Computed values

As measured, Al2CuMg (Cmcm) has a = 4.012, b = 9.265, c = 7.124 Å (diffraction, on the paper's own axes). S-Al2CuMg was studied in RPBE, where its unit-cell parameter a equals 4.0483 Å, its b lattice parameter equals 9.3789 Å and its cell parameter along the c axis equals 7.1884 Å.
layered hexagonal (held flat) AlN with Nd on 8.33% of the cation sites (stress-free, one quasi-random Al44Nd4N48 cell) was studied in DFT-LDA (remark: not checked against measurements), where its a lattice parameter equals 3.346 Å and its cell parameter c equals 4.255 Å.
Within DFT-LDA, wz-GaN with a cation-site Lu concentration of 33.3% (film orientation (0001), -2% biaxial strain, Ga32Lu16N48 simulation cell, one quasi-random structure) (remark: not checked against measurements) is found to have an a lattice parameter of 3.260 Å and a cell parameter c of 5.328 Å.
Within r2SCAN+rVV10, layered hexagonal (held flat) AlN with Yb on 16.7% of the cation sites (stress-free, one quasi-random Al40Yb8N48 cell) (remark: not checked against measurements) is found to have an a lattice parameter of 3.387 Å and a cell parameter c of 4.329 Å.
Within r²SCAN, Zn+Hf co-substituted rocksalt AlN (cation-site fractions: 4.17% Zn, 4.17% Hf) (relaxed lattice parameters and positions (zero stress), one Al44Zn2Hf2N48 SQS, no configurational averaging) (remark: not checked against measurements) is found to have an a lattice parameter of 4.084 Å.
polar orthorhombic (Pca21) HfO2 ((101) film, ε_xx = ε_yy = -1%) was studied in r²SCAN (remark: not checked against measurements), where its a lattice parameter equals 5.244 Å, its b lattice parameter equals 4.980 Å and its cell parameter c equals 5.056 Å.
In the lab, TiPtSi (Pnma) shows a = 6.336, b = 3.802, c = 7.337 Å (powder XRD, on the paper's own axes). Within r²SCAN, TiPtSi (space group Pnma) (axes b < a < c) is found to have a unit-cell parameter a of 6.352 Å, a b lattice parameter of 3.792 Å and a cell parameter along the c axis of 7.348 Å.
Y-substituted Ga0.75Sc0.25N in the layered hexagonal phase, kept flat, with Y at 4.17% cation-site occupancy (relaxed lattice parameters and positions (zero stress), one Ga34Sc12Y2N48 SQS, no configurational averaging) was studied in r2SCAN+rVV10 (remark: not checked against measurements), where its a lattice parameter equals 3.444 Å and its cell parameter c equals 4.588 Å.
rutile-phase TiO2 ((100) film strained 25% of the way to the lattice of WO2, space group Pnnm, the ideal rutile cell's axes) was studied in DFT-LDA (remark: not checked against measurements), where its unit cell parameter a equals 4.531 Å, its b-axis lattice constant equals 4.629 Å, its unit-cell edge length c equals 2.878 Å and its volume per formula unit equals 30.18 Å3.
polar orthorhombic ZrO2 (space group 29) with cation-site Mg at 3.12% and compensating O vacancies on 1.56% of the O sublattice (film orientation (001), -2% biaxial strain, Zr31MgO63 simulation cell, one quasi-random structure) was studied in r2SCAN+rVV10 (remark: not checked against measurements), where its a lattice parameter equals 5.156 Å, its b lattice parameter equals 4.957 Å and its cell parameter c equals 5.162 Å.
In experiments on Li (Fm-3m), a = 4.379 Å (β, fcc, low-temperature form). Within RPBE, Li (space group Fm-3m, No. 225) is found to have a unit-cell parameter a of 4.382 Å.
layered hexagonal (held flat) Al0.67Sc0.33N with Ti on 18.8% of the cation sites and compensating vacancies on 6.25% of the cation sites (stress-free, one quasi-random Al20Sc16Ti9N48 cell) was studied in r²SCAN (remark: not checked against measurements), where its a lattice parameter equals 3.476 Å and its cell parameter c equals 4.320 Å.